Simulation summary

* CaAcZn2 (Fm-3m): PBEsol compression modulus 44 GPa
* Ho3S2 (R-3m): r2SCAN (remark: 4f moments left out) largest local moment 0.16 μ_B, μ_0M_s 0.10 T, absolute DOS spin polarization at E_F 28 %
* In2GeTe (I-42d): r2SCAN+rVV10 shear modulus 21 GPa, Young's modulus E 54 GPa
* Cs2AgAlCl6 (Fm-3m): r2SCAN E_form -1.81 eV per atom
* Sr4BiAsO (I4mm): r2SCAN's bands fitted to HSE06's (with spin-orbit coupling) SOC-included HSE06 gap of the input bands 1.22 eV
* gupeiite (triiron silicide): r2SCAN mean atomic volume 11.1 Å3/atom; vs experimental value: volume 11.34 Å³/atom (diffraction)
* CoGa4Al (I4/mcm), (112) slab, spin polarization neglected: r2SCAN specific surface energy 1.08 J m⁻²
* barium tetragermanate-type BaSi4O9 (P321): G0W0 with the Bethe-Salpeter equation (from r2SCAN) computed optical gap E_opt from G_0W_0 plus the Bethe-Salpeter equation 7.15 eV, lowest G₀W₀-BSE excitation energy at Q = 0 7.15 eV, computed E_b of the optical-gap exciton 0.73 eV
* CaYO2(O2) (Cm): HSE06 computed band-gap energy 2.13 eV
* arsenic selenide (As2Se3) (P2_1/c), temperature: 300: Boltzmann equation in the hybrid HSE06+D3 average lattice thermal conductivity at 300 K from the Boltzmann transport equation (HSE06) 2.21 W/(m K), smallest eigenvalue of κ_lat (HSE06, phonon BTE, T = 300 K) 0.95 W/(m K), ratio of maximum to minimum directional lattice thermal conductivity at 300 K from the Boltzmann transport equation with HSE06 3.71, average phonon linewidth-to-frequency ratio at 300 K from the Boltzmann transport equation with HSE06 0.99 %, ratio of coherences' conductivity κ_C to total lattice thermal conductivity at 300 K (Boltzmann equation, HSE06) 4.02 %; vs experimental value: As2Se3 (phase not stated): thermal conductivity 1.4 W/(m K) (polycrystal, 300 K, approximate value)
* C (Fd-3m): r2SCAN shear modulus 548 GPa, Young's modulus E 1171 GPa; vs experimental value: shear modulus 520 GPa (diamond), Young's modulus 1000 GPa (diamond, type IIa)
* Mg3WO6 (R-3), temperature: 300: Boltzmann equation in PET-OMat, on a structure that the potential relaxed and DFT didn't directionally averaged lattice contribution to the thermal conductivity at 300 K (MLFF + BTE) 3.29 W/(m K), lattice thermal conductivity (LTC) along the highest-LTC direction, MLFF-based BTE, 300 K 3.34 W/(m K), smallest principal value of the MLIP-based BTE lattice thermal conductivity tensor at 300 K 3.19 W/(m K), ratio of largest to smallest principal lattice thermal conductivity at 300 K from the phonon Boltzmann equation with a machine-learnt potential 1.05, average isotopically pure lattice thermal conductivity at 300 K (BTE, machine-learning potential) 3.30 W/(m K), MLIP-BTE average phonon linewidth normalized by frequency at 300 K 3.72 %
* RbIn3O5 (Pnma): r2SCANh total magnetic moment per atom 0.00 μB/atom
* praseodymium bismuthide (PrBi) (Fm-3m): r2SCAN+rVV10, with independent particles thin-film extinction coefficient (k) at λ = 365 nm 2.25, n (film, λ = 365 nm) 2.91
* K2LiGaF6 (Fm-3m): r2SCAN E_form -3.12 eV per atom
* BeCdSn2P4 (I-4): derived from AMSET without the carriers' screening of phonons (r2SCAN's bands fitted to HSE06's, with spin-orbit coupling), and from the phonons' Boltzmann equation (r2SCAN) dimensionless figure of merit at 600 K, optimized over hole concentration, with the phonon thermal conductivity scaled from 300 K 0.198
* TaNi4P2 (P4_2/mnm), (211) slab, spin polarization neglected: r2SCAN specific surface energy 1.86 J m⁻²
* Sr3CeS7 (Imm2): AMSET without the carriers' screening of phonons (r2SCAN's bands fitted to HSE06's, with spin-orbit coupling) AMSET electron drift mobility at T = 300 K 1 cm² V⁻¹ s⁻¹, maximum n-type power factor at 300 K (AMSET) 1.4 μW/(cm K²), AMSET thermopower at n = 10¹⁹ cm⁻³ and T = 300 K -496 uV/K, maximum n-type thermoelectric figure of merit at 300 K for an assumed κ_L 0.04, second-best-axis μ_n at 300 K computed with AMSET 0.0 cm² V⁻¹ s⁻¹, inverse electron lifetime due to polar phonons in the impurity-free crystal at 300 K 212.8 per ps
* ordered Ga0.5Al0.5N (Pmc2_1): an independent-particle absorption spectrum (r2SCAN, shifted to HSE06's gap) computed absorption onset offset E_onset − E_g 0.02 eV, 589 nm birefringence 0.034, refractive index at a wavelength of 589 nm 2.15
* Ba2LaAgF8 (I4/mmm): r2SCAN mean atomic volume 17.9 Å3/atom
* ordered Mg0.5Zn0.5S (Pna2_1), temperature: 300: Boltzmann equation in the hybrid HSE06 average lattice thermal conductivity at 300 K (HSE06) 12.7 W/(m K), smallest eigenvalue of κ_lat (HSE06, phonon BTE, T = 300 K) 12.20 W/(m K), ratio of maximum to minimum directional lattice thermal conductivity at 300 K from the Boltzmann transport equation with HSE06 1.09, average phonon linewidth-to-frequency ratio at 300 K from the Boltzmann transport equation with HSE06 1.03 %, ratio of coherences' conductivity κ_C to total lattice thermal conductivity at 300 K (Boltzmann equation, HSE06) 1.36 %
* TbAl2Ge2 (P-3m1), (10-12) slab: r2SCAN+rVV10 specific surface energy 0.90 J m⁻²
* Ti3SnO8 (P2): HSE06 E_form -2.79 eV per atom
* ordered K0.5Na1.5HfO3 (P6_3/mcm): r2SCAN ρ_calc 5.81 g/cm³, E_compound − E_competing phases 92 meV atom⁻¹, E_coh per atom 5.55 eV per atom
* zirconium thallium carbide (Zr2TlC) (P6_3/mmc), (10-10) slab: r2SCAN E_vac − E_F 3.68 eV
* Y2Hf2O5Se2 (I4/mmm): r2SCAN with independent particles and HSE06's gap Abbe coefficient 17.7, spread in the absorption edge across light polarizations 0.76 eV, independent-particle electronic dielectric constant 5.20, maximum theoretical power conversion efficiency (PCE) of a solar absorber layer 500 nm thick 2.8 %, abs. coeff. (589 nm) 0.00 per μm
* SrGaP (Cmcm): r2SCAN shear modulus 42 GPa, Young's modulus E 100 GPa
* ScMo (Pm-3m): r2SCAN mean atomic volume 18.8 Å3/atom
* Sr2In3 (Fdd2): r2SCAN E_form -0.55 eV per atom
* Ni2Bi3 (R-3c): r2SCAN+rVV10 compression modulus 88 GPa
* Pr2PdGa7 (P-4m2), (112) slab: PBEsol specific surface energy 0.93 J m⁻²
* Sc2InS4 (Fd-3m): Boltzmann equation in r2SCAN Wigner coherence term as a fraction of the total lattice thermal conductivity at 300 K (r2SCAN, Boltzmann transport) 8.28 %, mean relative phonon linewidth at 300 K (BTE, r2SCAN) 1.82 %